formula  symmetry  system  method  theoretical VBM–CBM gap [eV]  experiment
Mo₄Se₇S  R3m  -  r²SCAN+D3(BJ)  0.97  -
SnO  Pca2₁  ultrathin sheet, 1 layer thick  HISS  3.83  SnO (P4/nmm): optical gap = 4.2 eV (nanostructure, 1 layer, electron energy-loss onset)